Computed values

BaNiS2 (P4/nmm) by GGA-PBE => cell volume per atom 21.8 Å³ per atom [experiment: volume = 21.82 Å³/atom (diffraction)]
Pr2InGaO6 (No. 148) by r²SCAN => cell volume per atom 12.8 Å³ per atom
LaBiO3 (P4/nmm) by r2SCAN+D4 => cell volume per atom 17.0 Å³ per atom
CaThTe3 (No. 12) by r²SCAN => cell volume per atom 39.0 Å³ per atom
ordered BeTe0.25Se0.75 (No. 121) by vdW-DF-cx => cell volume per atom 18.4 Å³ per atom
BaPdGe3 (No. 107) by r2SCAN+rVV10 => cell volume per atom 21.5 Å³ per atom
NpO3 (C2/m) by r²SCAN => cell volume per atom 13.5 Å³ per atom
Cs2Nb2O5S (No. 2) by r2SCAN+rVV10 => cell volume per atom 20.9 Å³ per atom
Pd8P (No. 62) by r²SCAN => cell volume per atom 15.1 Å³ per atom
half-Heusler MgCuBi (F-43m) by GGA-PBE => cell volume per atom 22.2 Å³ per atom
Ca3SiO (Pnma) by r2SCAN+rVV10 => cell volume per atom 20.6 Å³ per atom [experiment: volume = 20.98 Å³/atom (diffraction)]
Li3NbSe4 (No. 215) by r2SCAN+rVV10 => cell volume per atom 29.5 Å³ per atom